Formula; Symmetry; System; Theory; Remark; Result; measured
Cs2HfSe3; Cmcm; -; r2SCAN+rVV10; -; "orientation-averaged dn/dp 40.90 10⁻³ per GPa; stress-optical constant C_max 37.89 per TPa; maximum acousto-optic figure of merit M2 for longitudinal waves 137.8 10⁻¹⁵ s³/kg; highest value of the Brillouin figure n⁷p²/(ρv) 1149.5 10⁻⁹ m² s/kg"; -
monoclinic CsLaP4O12; P21, #4; -; r2SCAN meta-GGA; -; "ρ_calc 3.28 g/cm³; decomposition energy ΔEd (compound minus competing phases) -17 meV/atom; E_coh 5.57 eV atom⁻¹"; -
CsBa2LaO4; Cmmm; -; r2SCAN meta-GGA; -; εs 42; -
monoclinic Dy3Sc2S6; C2/m, #12; -; r2SCAN, from the optical spectrum; -; free-carrier plasma energy 4.28 eV; -
monoclinic ScTeBr; P21/m, #11; -; r2SCAN+D4; -; "electron density-of-states effective mass 1.73 m₀; closest approach in energy of the next band to the lowest conduction band in the vicinity of the CBM 0.00 eV; minimum directional electron effective mass 0.51 m₀; electron effective mass in the heaviest direction 2.10 m₀; interband spacing to the next-higher band at the electron band edge 0.01 eV; hole density-of-states effective mass 1.15 m₀"; -
rhombohedral Sb4Te2Se; R-3m, #166; temperature: 300, doping: 20; scattering in proportion to the density of states in r2SCAN with spin-orbit coupling; -; "n-type Seebeck coefficient S (n = 10²⁰ cm⁻³, T = 300 K, scattering rate ∝ DOS) -80 μV/K; thermopower at p = 10²⁰ cm⁻³ and T = 300 K with a scattering rate proportional to the density of states -6 μV/K"; -
half-Heusler LuNiSb; F-43m, #216; -; r2SCAN meta-GGA; -; "wave-like tunneling fraction of the lattice thermal conductivity at 300 K from the Boltzmann transport equation with r2SCAN 1 %; highest-to-lowest directional ratio of lattice thermal conductivity κl at 300 K obtained by solving the BTE with r2SCAN force constants 1.00; κ_lat along the lowest-conductivity axis (T = 300 K, BTE, r²SCAN) 11.28 W m-1 K-1; average phonon linewidth-to-frequency ratio at 300 K from the Boltzmann transport equation with r2SCAN 0.8 %; lattice thermal conductivity along the most conductive direction at 300 K (BTE, r2SCAN) 11.28 W m-1 K-1; phonon mean free path at 50% cumulative lattice thermal conductivity at 300 K (BTE, r2SCAN) 52.2 nm"; -
orthorhombic PrMg2PdZn2; Amm2, #38; -; r2SCAN meta-GGA; -; ΔHf -0.4 eV atom⁻¹; -
hexagonal YAgHg; P-6m2, #187; -; r2SCAN+rVV10; -; "ρ_calc 9.85 g/cm³; E_coh 3.18 eV atom⁻¹; density of states at the Fermi energy 0.47 per eV per atom"; -
monoclinic RbKTa2O6; Cm, #8; -; PBE0; -; computed energy gap 4.5 eV; -
tetragonal CaCuN; P42/mmc, #131; -; r2SCAN meta-GGA; -; net magnetic moment μ 0.0 μ_B/atom; -
tetragonal RbIr4Ge3; P4/mmm, #123; -; r2SCAN meta-GGA; -; net magnetic moment μ 0.0 μ_B/atom; -
rhombohedral Li2CuSiP; R3m, #160; -; DFT (PBE); -; atomic volume 15 A^3/atom; -
tetragonal W2ReSi2; P4/mbm, #127; -; r2SCAN meta-GGA; -; ΔHf 0.0 eV atom⁻¹; -
trigonal TlPd2S3; P-3m1, #164; -; r2SCAN meta-GGA; -; "ρ_calc 6.55 g/cm³; decomposition energy ΔEd (compound minus competing phases) -14 meV/atom; E_coh 3.65 eV atom⁻¹"; -
Nb2PtSe6; C2/m; -; r2SCAN with the coupling to phonons; -; electronic specific heat coefficient γ calculated with r2SCAN 6.25 mJ/(mol K²); -
CsNbW2O9; Cmm2; -; HSE06 hybrid DFT; without LO-TO splitting; ω_max(Γ) 977 cm⁻¹; -
tetragonal NdCuOTe; P4/nmm, #129; temperature: 600, doping: 20; a constant relaxation time in r2SCAN with spin-orbit coupling; -; "n-type Seebeck coefficient S (CRTA, n = 10²⁰ cm⁻³, T = 600 K) -312 μV/K; CRTA Seebeck coefficient α at a p-type carrier density of 10²⁰ cm⁻³ and 600 K 198 μV/K"; -
W2Se3S; P-6m2; -; r2SCAN, averaged at 300 K; -; avg. mh* 0.77 m₀; -
tetragonal MgAl2GeAs4; I-4, #82; -; HSE06 hybrid DFT; -; computed energy gap 1.3 eV; -
tetragonal HfIr2B2C; I4/mmm, #139; -; r2SCAN meta-GGA; -; net magnetic moment μ 0.0 μ_B/atom; -
BaPbBr2Cl2; Pc; -; r2SCAN meta-GGA; -; net magnetic moment μ 0.0 μ_B/atom; -
trigonal CaGaSnH; P3m1, #156; -; r2SCAN with spin-orbit coupling; -; "conduction-band-edge spin splitting calculated with r²SCAN 15 meV; valence-band-edge spin splitting calculated with r²SCAN 0.000 meV; Rashba parameter at the VBM (r2SCAN) 0.01 eV Å; valence-band-edge valley splitting calculated with r²SCAN 0.000 meV"; -
monoclinic K3Ni2P2; C2/m, #12; -; r2SCAN+rVV10; -; "spontaneous magnetization 0.00 T; unsigned degree of spin polarisation at EF 0.0 %; energetic preference for ferromagnetism over the lowest-lying alternative ordering -10 meV per magnetic atom"; -
orthorhombic ErGa4; Imma, #74; -; PBEsol, quasi-harmonic to first order; -; "mean linear thermal expansivity at 300 K calculated with the PBEsol functional 18.1 10⁻⁶/K; PBEsol Grüneisen parameter γ at 300 K 1.88; isochoric thermal pressure coefficient at 300 K calculated with the PBEsol functional 4.21 MPa/K"; -
PbNb2O6; P-31m; -; HSE06 hybrid DFT; -; atomic volume 15 A^3/atom; PbNb2O6 (R3m): volume = 13.62 Å³/atom (diffraction)
SrBi; Cmcm; -; r2SCAN, from the optical spectrum; -; free-carrier plasma energy 3.39 eV; -
orthorhombic CuSiSe2I; Pmn21, #31; -; r2SCAN+D4; -; atomic volume 26 A^3/atom; -
hexagonal CsLuCl3; P63/mmc, #194; -; r2SCAN+rVV10; -; "ρ_calc 4.75 g/cm³; decomposition energy ΔEd (compound minus competing phases) 157 meV/atom; E_coh 4.13 eV atom⁻¹; density of states at the Fermi energy 0.30 per eV per atom"; -
TiPN3; Cc; -; DD-r2SCANH; -; computed energy gap 3.8 eV; -
ZnTiN2; Pna21; -; r2SCAN meta-GGA; -; "ρ_calc 4.90 g/cm³; E_coh 5.00 eV atom⁻¹"; -
rhombohedral PtGeTe3; R3m, #160; -; r2SCAN with spin-orbit coupling; -; average band spin splitting at the Fermi energy calculated with r2SCAN 39 meV; -